BaGeMg [F$\bar{4}$3m] by LDA (remark: without LO-TO splitting) -> top optical phonon 180 cm-1
Au$_{2}$InPdSn$_{4}$ [P2/m], biaxial ε$_{∥}$ = +1.5%, (001) plane by SevenNet-l3i5 (machine-learned potential) -> volume 24.6 Å³/atom
AlGaInO$_{6}$Sc [R3] by SCAN (remark: doubtful) -> hole mass (harmonic mean over directions) 2.140 m_e
SSeW [P$\bar{6}$m2], P$\bar{6}$m2 configuration, 35% heteroatomic pairs by LDA (remark: doubtful: it includes the strain energy of another functional's geometry) -> energy relative to the P3m1 order 0.586 meV/atom
FeNbS$_{4}$ [P$\bar{6}$m2] by PBE+D3(BJ) -> net moment 0.24 μB/atom
Al$_{3}$BSb$_{4}$ [Cm] by PBE -> density 4.432 g/cm³, mean distance to the nearest neighbour 2.508 Å, lattice constant a 15.75 Å, lattice constant b 4.211 Å, lattice constant c 7.360 Å, β of the conventional cell 117.3 °
CrSi$_{2}$ [Fm$\bar{3}$m] by MACE-MPA-0 (machine-learned potential) -> energy of formation 0.15 eV/atom; vs experiment: CrSi2 (P6222): formation enthalpy -23.1 kcal/mol (298 K)
N$_{2}$SiZn [R3m] by PBE -> elastic constant C13 80.60 GPa, elastic constant C33 338.1 GPa, elastic constant C44 78.74 GPa
GeSSe [P3m1] by r2SCAN+rVV10 -> elastic constant C33 31.49 GPa, elastic constant C44 9.23 GPa, Poisson's ratio (Hill average) 0.261
Cl$_{3}$Lu, atomically thin sheet by HSE06 -> theoretical smallest direct gap 6.858 eV
InAl2P2As [Imm2] by PET-OMAD-S (machine-learned potential) -> lowest optical phonon at the zone centre (negative if imaginary) 75.23 cm⁻¹
SSeTi [P6$_{3}$mc], lattice parameters set to SnSSe values by PBE+D3(BJ) -> mean distance to the nearest neighbour 2.529 Å, mean distance from the Ti site to its 6 nearest neighbours 2.558 Å
ordered Ba$_{0.5}$Sr$_{0.5}$TiO$_{3}$ [P4/mmm], -2.4% uniaxial strain parallel to [100] by RPBE -> theoretical band gap 1.65 eV; vs experiment: Ba0.5Sr0.5TiO3 (alloy, Pm-3m): band gap 3.46 eV (film, optical absorption edge)
ClPW, atomically thin sheet, in-plane ε$_{xx}$ = ε$_{yy}$ = +1% by HSE06@PBE -> theoretical band gap 1.49 eV
As$_{2}$Ga$_{3}$P [P6$_{3}$mc], biaxial ε$_{∥}$ = +1.6%, (10$\bar{1}$0) plane by LAK -> hole mass (harmonic mean over directions) 0.207 m_e
Zn5S3Se2 [I-4m2] by PET-OMat-S (machine-learned potential) -> elastic constant C44 41.57 GPa, Poisson's ratio (Hill average) 0.291, longitudinal speed of sound in a polycrystal 4.820 km/s, transverse speed of sound in a polycrystal 2.615 km/s, elastic Debye temperature 312.3 K